Experiment gives Ba2OTe (P4/nmm) a Debye temperature of 158 K (calorimetric, T^3 term of heat capacity). With r2SCAN+rVV10, we obtain for Ba2OTe (space group P4/nmm) a phonon cutoff frequency of 434 cm^-1, a highest zone-centre LO frequency of 434 cm^-1, an average phonon frequency ⟨ω⟩ of 135 cm^-1, a Debye temperature from the first moment of the phonon density of states of 260 K, a largest frequency gap in the phonon band structure of 45 cm^-1 and a zero-point energy of 25.2 meV atom⁻¹.
Calculations on UCoGa₅ (space group P4/mmm, no. 123) with DFT (r2SCAN) yield a phonon cutoff frequency of 259 cm^-1, an average phonon frequency ⟨ω⟩ of 154 cm^-1, a Debye temperature from the first moment of the phonon density of states of 295 K, a largest frequency gap in the phonon band structure of 0 cm^-1, a zero-point energy of 28.6 meV atom⁻¹ and a c_v at 298 K of 0.257 J/g·K.
With r2SCAN+rVV10, we obtain for AgS₂ (space group C2/m, no. 12) a phonon cutoff frequency of 545 cm^-1.
With DFT (r2SCAN), we obtain for Cu₂ZnO₄ (space group R3m, no. 160) (remark: may be too low, without LO-TO splitting) a phonon cutoff frequency of 648 cm^-1.
With r2SCAN+rVV10, we obtain for Ba2ZnS3 (space group Pnma) a phonon cutoff frequency of 328 cm^-1, a highest zone-centre LO frequency of 328 cm^-1, an average phonon frequency ⟨ω⟩ of 160 cm^-1, a Debye temperature from the first moment of the phonon density of states of 306 K, a largest frequency gap in the phonon band structure of 17 cm^-1 and a zero-point energy of 29.7 meV atom⁻¹.
With DFT (r2SCAN), we obtain for LaAuO₃ (space group P2₁/m, no. 11) a phonon cutoff frequency of 666 cm^-1, a highest zone-centre LO frequency of 666 cm^-1, an average phonon frequency ⟨ω⟩ of 308 cm^-1, a Debye temperature from the first moment of the phonon density of states of 592 K, a largest frequency gap in the phonon band structure of 16 cm^-1 and a zero-point energy of 57.4 meV atom⁻¹.
With DFT (r2SCAN), we obtain for Ba₃SrIrO₆ (space group R-3c, no. 167) (remark: may be too low, without LO-TO splitting) a phonon cutoff frequency of 558 cm^-1.
Calculations on KH₃F₄ (space group R-3c, no. 167) with DFT (r2SCAN) yield a phonon cutoff frequency of 3193 cm^-1, an average phonon frequency ⟨ω⟩ of 714 cm^-1, a Debye temperature from the first moment of the phonon density of states of 1370 K, a largest frequency gap in the phonon band structure of 1752 cm^-1, a zero-point energy of 132.8 meV atom⁻¹ and a c_v at 298 K of 1.07 J/g·K.
With DFT (r2SCAN), we obtain for RbAsF₆ (space group R-3, no. 148) a phonon cutoff frequency of 729 cm^-1, a highest zone-centre LO frequency of 729 cm^-1, an average phonon frequency ⟨ω⟩ of 311 cm^-1, a Debye temperature from the first moment of the phonon density of states of 597 K, a largest frequency gap in the phonon band structure of 142 cm^-1 and a zero-point energy of 57.8 meV atom⁻¹.
With DFT (r2SCAN), we obtain for PbLa₃VO₈ (space group Cmcm, no. 63) a phonon cutoff frequency of 874 cm^-1, a highest zone-centre LO frequency of 874 cm^-1, an average phonon frequency ⟨ω⟩ of 301 cm^-1, a Debye temperature from the first moment of the phonon density of states of 577 K, a largest frequency gap in the phonon band structure of 191 cm^-1 and a zero-point energy of 55.9 meV atom⁻¹.
With r2SCAN+rVV10, we obtain for hydrophilite (CaCl₂) a phonon cutoff frequency of 325 cm^-1, a highest zone-centre LO frequency of 325 cm^-1, an average phonon frequency ⟨ω⟩ of 160 cm^-1, a Debye temperature from the first moment of the phonon density of states of 308 K, a largest frequency gap in the phonon band structure of 0 cm^-1 and a zero-point energy of 29.8 meV atom⁻¹.
With DFT (r2SCAN), we obtain for CsTh2(PO4)3 (space group C2/c) a phonon cutoff frequency of 1181 cm^-1 and a highest zone-centre LO frequency of 1181 cm^-1.